Simulation summary

| formula | symmetry | case | observed | method | remark | result |
|---|---|---|---|---|---|---|
| tetragonal Cd2SrGe2 | I4/mmm | - | - | r2SCAN | - | formation energy -0.36 eV per atom |
| monazite-type BiPO4 | - | - | BiPO4 (P21/m): density = 6.323 g/cm³ | r²SCAN+rVV10 | - | density 6.89 g/cm³; energy above competing phases -105 meV/atom; cohesive energy 5.04 eV/atom |
| rhombohedral Zr6ON | R32 | (11-26) surface | - | r2SCAN | - | surface energy 1.84 J/m² |
| Ba2AgScO4 | P4/mmm | (101) surface | - | r²SCAN+rVV10 | about 1.1 eV more on a face of like energy | semilocal electron affinity 1.99 eV; semilocal ionisation energy 4.24 eV |
| orthorhombic In2AgI3 | Pnma | - | - | r²SCAN+rVV10 | - | volume 36.6 Å³ per atom |
| orthorhombic CrO3 | Ama2 | - | - | r2SCAN | - | electronic permittivity 3.74; lowest optical vibration at Γ 64 cm⁻¹; highest vibration at Γ, with the longitudinal shift 1105 cm⁻¹ |
| rhombohedral Ti4C3O | R-3m | element: C | - | r²SCAN, with a core hole | - | mean C 1s binding energy with a core hole 282.06 eV; range of the C 1s binding energies over the sites 0.27 eV |
| orthorhombic Ti2NdLiO6 | Pmc21 | - | - | HSE06 | 4f levels left out | computed least direct gap 4.87 eV; computed band gap with spin-orbit coupling 4.77 eV |
| orthorhombic Th2S3 | Pnma | (101) surface | - | r2SCAN | on (101), with the saddle 0.15 eV below the gas | barrier to splitting gaseous H2 in r2SCAN 0 eV |
| trigonal MgBaO2 | P3121 | - | - | HSE06 | - | least vertical distance from the electrons' band to the next, near its edge, in HSE06, up to 5 eV 0.98 eV |
| Ag2PbTe3 | Immm | - | - | r²SCAN+rVV10 | - | magnetic moment 0.00 μB per atom |
| CaSc2O4 | Pnma | pH: 7 | - | a Pourbaix diagram (r²SCAN, with tabulated energies of ions and oxides) | - | driving force to decompose in water at pH 7 and 1.23 V 0.19 eV per atom; share of its atoms other than O and H that dissolve or leave as gas at pH 7 and 1.23 V 33 %; volume of the solids with oxygen that it turns into at pH 7 and 1.23 V, over its own 0.7 |
| tetragonal CdBeSi2As4 | I-4 | Ir-for-Si substitution (Ir_Si) | - | the study of a defect (r²SCAN, against HSE06's band edges) | - | defect's formation energy in mid-gap, under the growth that favours it 2.35 eV |
| orthorhombic Cu2GeSe3 | Imm2 | - | - | r2SCAN | - | magnetic moment 0.00 μB per atom |
| hexagonal IrSb | P63/mmc | - | - | PBEsol | - | shear modulus 65 GPa; Young's modulus 174 GPa |
| tetragonal SnZn2SiAs4 | I-4 | - | - | HSE06 | - | magnetic moment 0.00 μB per atom |
| tetragonal Rb2GeTe5 | I4/mcm | - | - | HSE06 | - | computed band gap 0.87 eV |
| C14 MgCo2 | P63/mmc | - | - | r2SCAN | - | shear modulus 56 GPa; Young's modulus 146 GPa |
| orthorhombic CuIr2Sc3 | Cmmm | - | - | r2SCAN | - | shear modulus 61 GPa; Young's modulus 160 GPa |
| rhombohedral Bi6O8S | R-3 | - | - | r2SCAN | - | volume 18.7 Å³ per atom |
| monoclinic V3Ba2O9 | P21 | (001) surface | - | r2SCAN | - | ionization energy 4.73 eV |
| tetragonal Bi2CoTi4 | I4/mcm | (110) surface | - | RPBE | - | adsorption energy of H by RPBE -1.06 eV |
| inverse spinel Zn2SnO4 | Imma | interstitial Mg | - | a hydrogen-like model (on r²SCAN's band mass) | a hydrogen-like estimate | defect's donor level, below the conduction-band bottom 0.03 eV; defect's deepest level, from the nearer band edge 0.11 eV |
| α-quartz-type FePO4 | P3121 | - | formation enthalpy = -1267 kJ/mol (α, 298 K) | r²SCAN+U | - | formation energy -2.18 eV per atom |
| rhombohedral MgY2Te4 | R-3m | - | - | r²SCAN+rVV10 | - | bulk modulus 30 GPa |
| tetragonal WCaSrBaO6 | I-4 | - | - | HSE06 | - | volume 14.3 Å³ per atom |
| ThRhAl | P-62m | (10-10) surface | - | r2SCAN | - | work function 2.84 eV |
| cubic AuCo2Te4 | Fd-3m | - | - | r²SCAN+rVV10 | - | shear modulus 30 GPa; Young's modulus 81 GPa |
| BaPd5 | P6/mmm | (11-21) surface, slab: large | - | r2SCAN | - | adsorption energy of O by r2SCAN 0.40 eV |
| rhombohedral RhFe7Se16 | R-3 | (3-1-21) surface, no spin | - | r2SCAN | - | surface energy 1.07 J/m² |
| hexagonal MoLiN2 | P63/mmc | - | - | r2SCAN | the magnetic order is undecided | magnetic moment 0.07 μB per atom |
| AgMgVO4 | Pnma | - | - | r2SCAN | - | free energy of adsorbed OH 1.07 eV |